Calculated properties

formula & symmetry & system & method & remark & bulk modulus B$_0$ [GPa] & expt. \\
\hline
MgCdSn2O6 & R3 & - & SevenNet-0 (machine-learned potential) & - & 132 & - \\
CoPd$_2$PtSi$_4$ & No. 6 & - & MACE-MPA-0 (machine-learned potential) & - & 162 & - \\
ZrSnC2 & P-4m2 & - & MACE-MPA-0 (machine-learned potential) & - & 101 & - \\
ZrHf$_2$C$_2$N & No. 164 & - & MACE-MPA-0 (machine-learned potential) & - & 264 & - \\
MoSSe & P-3m1 & - & optB88-vdW & - & 51 & - \\
CeB$_6$ & No. 221 & - & MACE-MPA-0 (machine-learned potential) & - & 186 & bulk modulus = 182 GPa (simple cubic hexaboride, 300 K, Brillouin scattering) \\
SnPtS4 & P-3m1 & - & PET-OMAD-S+D3(BJ) (machine-learned potential) & doubtful: it relaxed to a cell whose proportions differ from the given one's by over 8% & 61 & - \\
ordered In$_{0.75}$Al$_{0.25}$N & No. 156 & - & PET-OMAD-S (machine-learned potential) & - & 143 & - \\
SnO$_2$ & No. 154 & - & MACE-MPA-0 (machine-learned potential) & - & 5 & SnO2 (rutile, P42/mnm): bulk modulus = 218 GPa (K' assumed 7) \\
rock-salt InSe & No. 225 & - & r²SCAN & - & 58 & bulk modulus = 51.2 GPa (rock-salt, high-pressure phase, extrapolated to zero pressure, powder XRD) \\
Mg2AsCl & P3m1 & - & GGA-PBEsol & - & 46 & - \\
HfZrS4 & P3m1 & - & PET-OMat-S+D3(BJ) (machine-learned potential) & - & 40 & - \\
InBPSb & No. 160 & on the lattice of InBPAs & PET-OMat-S+D3(BJ) (machine-learned potential) & - & 118 & - \\
ordered In$_{0.4}$Ga$_{0.6}$Sb & No. 160 & - & SevenNet-l3i5 (machine-learned potential) & - & 29 & - \\
AuNi3In2 & P-6m2 & - & MACE-MPA-0 (machine-learned potential) & - & 97 & - \\
rock-salt CdS & No. 225 & - & PBE+D3 & - & 81 & CdS (P63mc): bulk modulus = 62 GPa \\
fcc Cu & - & - & LDA & doubtful & 198 & bulk modulus = 140 GPa (293 K, soft) \\
VTaC2 & P-6m2 & - & MACE-MPA-0 (machine-learned potential) & - & 340 & - \\
face-centered cubic Pd & - & - & EAM (force field) & - & 195 & bulk modulus = 181 GPa \\
In$_2$CS & No. 156 & - & LDA & - & 78 & - \\
La$_2$ZnO$_4$ & No. 139 & - & GGA-PBEsol & - & 153 & - \\
beta-HgS & - & on the lattice of CdS & GGA-PBE & - & 60 & unstrained HgS (cinnabar, P3121): bulk modulus = 19.4 GPa (diamond-anvil powder XRD) \\
LiAsSe$_2$ & No. 12 & started as P-1 & GGA-PBEsol & - & 31 & - \\
ScIn$_2$Cu$_3$O$_6$ & No. 164 & - & MACE-MPA-0 (machine-learned potential) & - & 117 & - \\